{"formula": "NbWMoC3", "sg": "Amm2, #38", "xc": "DFT-PBE", "formation energy per atom [eV per atom]": -0.20}
{"formula": "vacancy-ordered double perovskite Cs2PtI6", "expt.": "band gap = 1.3 eV (powder, experimental gap)", "xc": "DFT-HSE06", "theoretical bandgap energy [eV]": 1.26}
{"formula": "NaNCO", "sg": "R3m", "case": "Hg substituting for Na, 1 in 8", "xc": "DFT (LDA)", "remark": "doubtful: the moment doesn't fit the electron count, so bands are partly filled on this k-mesh", "theoretical width of the largest electronic gap close to EF [eV]": 1.883, "theoretical gap between the highest occupied and lowest unoccupied levels [eV]": 0.000}
{"formula": "ZrTi3Si4", "sg": "Cmc21", "xc": "DFT-PBE", "cell length a [Å]": 7.376, "cell length b [Å]": 10.20, "c [Å]": 6.679}
{"formula": "WMoS2Se2", "sg": "Pm, #6", "expt.": "WMoS2Se2 (alloy, P63/mmc): optical gap = 1.74 eV (nanostructure, UV-Vis absorbance)", "xc": "PBE+D3(BJ)", "theoretical Eg^dir [eV]": 1.170}
{"formula": "ordered GaTe0.5Se0.5", "sg": "R3m, #160", "case": "sheet, N = 2 layers", "xc": "HSE06@PBE", "remark": "doubtful", "VBM depth below vacuum [eV]": 5.18}
{"formula": "CoNi2S4", "sg": "I41/amd", "case": "neutral Ni-on-Co antisite, 28-atom cell", "xc": "r²SCAN+rVV10", "average DOS within approximately ±0.4 eV of the Fermi level [states/eV per atom]": 0.513}
{"formula": "Ga2Al2P3Cl3", "sg": "C2", "xc": "DFT-PBEsol", "remark": "doubtful", "average high-frequency dielectric constant": 8.914, "directionally averaged long-wavelength refractive index": 2.986}
{"formula": "WMoP2As2", "sg": "Cm, #8", "case": "Te_{As} defect (5-fold site), 8.33% Te substitution", "xc": "DFT (LDA)", "average DOS within approximately ±0.4 eV of the Fermi level [states/eV per atom]": 0.266}
{"formula": "MoTe2", "case": "sheet", "xc": "DFT-r2SCAN", "VBM depth below vacuum [eV]": 5.05}
{"formula": "TaVC2", "sg": "P4/mmm, #123", "xc": "rVV10", "remark": "doubtful: it includes the strain energy of another functional's geometry", "formation energy per atom [eV per atom]": -0.45}
{"formula": "LaRu3C2", "sg": "P6/mmm, #191", "case": "neutral O_{i} defect, supercell size: 36 atoms, reference: pure elements", "xc": "DFT-PBE", "defect formation enthalpy ΔHf [eV]": 0.17}
{"formula": "TiSi3C4", "sg": "P3m1, #156", "xc": "PET-OMAD-S (machine-learned potential)", "formation energy per atom [eV per atom]": -0.16}
{"formula": "NaAgCl2", "sg": "P3m1, #156", "case": "Zn_{Ag} defect (site 2 of 3), site fraction 1/9", "xc": "DFT-PBEsol", "cell length a [Å]": 3.948, "c [Å]": 18.77, "average bond length at the dopant site (6 nearest neighbors) [Å]": 2.743, "change in average atomic volume [%]": 0.336}
{"formula": "CdGeN2", "sg": "P3m1, #156", "xc": "DFT-PBEsol", "B0 [GPa]": 129}
{"formula": "rhombohedral Sb2Se3", "sg": "R-3m, #166", "case": "sheet, 1 monolayer", "expt.": "Sb2Se3 (Pnma): electron affinity = 4.15 eV", "xc": "r²SCAN+D4", "electron affinity (EA) [eV]": 4.74}
{"formula": "In5Sn", "sg": "R32, #155", "case": "neutral v_{In} defect (next to 10 In and 2 Sn), biaxial ε∥ = +2% on (0001), 24 atoms/cell", "xc": "DFT-PBEsol", "average DOS within approximately ±0.4 eV of the Fermi level [states/eV per atom]": 0.516}
{"formula": "TaNb2WO8", "sg": "Cmm2, #35", "xc": "DFT-r2SCAN", "formation energy per atom [eV per atom]": -2.58}
{"formula": "orthorhombic PdSe2", "case": "(100) slab, 15.8 Å thin film", "expt.": "PdSe2 (puckered pentagonal layered, Pbca): work function = 4.88 eV (film, 20 layers, Kelvin probe force microscopy)", "xc": "DFT (LDA)", "work function φ [eV]": 5.21}
{"formula": "chalcopyrite ZnGeAs2", "sg": "I-42d, #122", "case": "Si_{As} defect, +3% (001) epitaxial strain, dopant fraction 1/16", "xc": "PET-OMat-S (machine-learned potential)", "ΔE_sub [eV]": 0.93}
{"formula": "ordered PtGe0.25Si0.75", "sg": "P21/m, #11", "xc": "DFT (LDA)", "average DOS within approximately ±0.4 eV of the Fermi level [states/eV per atom]": 0.267}
{"formula": "CoNiGeSi", "sg": "Pmn21, #31", "xc": "DFT-PBEsol", "average DOS within approximately ±0.4 eV of the Fermi level [states/eV per atom]": 0.381}
{"formula": "zinc-blende Si0.5Ge0.5", "sg": "F-43m, #216", "xc": "DFT-PBE", "vL (polycrystal) [km s⁻¹]": 6.245, "speed of sound (shear waves, polycrystal) [km s⁻¹]": 3.837, "Debye characteristic temperature from elastic data [K]": 450.6}
{"formula": "Mn3ZnF8", "sg": "P2/m, #10", "xc": "HSEsol", "magnetization M [μB per atom]": 1.25}
{"formula": "SnSiGe2", "sg": "C2/m", "case": "(100) surface, 20.5 Å film, hydrogen-capped", "xc": "DFT (LDA)", "work function φ [eV]": 4.36}
{"formula": "InGaAl2O6", "sg": "R3, #146", "case": "N_{O} defect (3-fold site), 8.33% N substitution", "xc": "DFT-PBE", "cell length a [Å]": 5.093, "c [Å]": 13.54, "average bond length at the dopant site (3 nearest neighbors) [Å]": 1.996, "change in average atomic volume [%]": 1.083}
{"formula": "CoAgCu2", "sg": "Pmm2, #25", "case": "Li_{Ag} defect, 25% Li substitution", "xc": "DFT-PBEsol", "cell length a [Å]": 2.495, "cell length b [Å]": 4.225, "c [Å]": 4.637, "average bond length at the dopant site (12 nearest neighbors) [Å]": 2.571, "change in average atomic volume [%]": -2.872}
{"formula": "tetragonal γ-LiAlO2", "case": "(001) slab, 11.0 Å thin film", "xc": "DFT (LDA)", "VBM depth below vacuum [eV]": 6.65}
{"formula": "MgO", "case": "(10-10) film, approximately 12 Å thick, with Zn on the outermost Mg sites", "xc": "WC", "electron affinity (EA) [eV]": 3.43}
{"formula": "C54 TiSi2", "sg": "Fddd", "case": "(010) surface, 10.3 Å film", "xc": "SevenNet-0 (machine-learned potential)", "specific surface energy [J/m^2]": 1.42}
{"formula": "Li3Al2GaO6", "sg": "C2/m, #12", "case": "neutral v_{Li} defect (site 1 of 2), calculated in a cell of 48 atoms", "xc": "DFT-PBEsol", "theoretical width of the largest electronic gap close to EF [eV]": 5.200, "theoretical gap between the highest occupied and lowest unoccupied levels [eV]": 0.000}
{"formula": "TiVO4", "sg": "P-421m, #113", "xc": "PET-OMat-S (machine-learned potential)", "min. optical phonon freq. at Γ (imag. as negative) [cm^-1]": -92.29}